orthorhombic Ti₃TaMn₄ [Fmmm, no. 69]; r2SCAN meta-GGA; calculated band gap: 0.00 eV
monoclinic ordered Hf₀.₅Ti₀.₅Si₀.₅Ge₀.₅ [P2₁/m, no. 11], (001)-plane biaxial strain: +1.6%; DFT (PBEsol); calculated band gap: 0.00 eV
Mo7Ni [Im-3m]; HSE06 hybrid DFT; calculated band gap: 0.00 eV
NiAs-type PtSn [P63/mmc], +3.6% shear strain between [11-20] and [1-100]; HSE06 hybrid DFT; calculated band gap: 0.00 eV; vs experiment: unstrained PtSn (B8_1, P63/mmc): band gap = 0 eV (a metal, no gap)
Sc5In2N7 [C2/m], C2/m order with 38% unlike pairs; vdW-DF-cx; calculated band gap: 0.88 eV
cubic Xe [Im-3m, no. 229]; r2SCAN+D3(BJ); calculated band gap: 6.93 eV; vs experiment: Xe (Fm-3m): band gap = 9.3 eV (exciton series limit in absorption and reflection)
NbW3S3Se5 [P3m1], at 2 GPa; OFR2; calculated band gap: 0.00 eV
monoclinic HfSnS₃Se [Cm, no. 8], ε = -2.4% along [010], all other strain components zero; HSE06+D3(BJ) (remark: doubtful); calculated band gap: 0.36 eV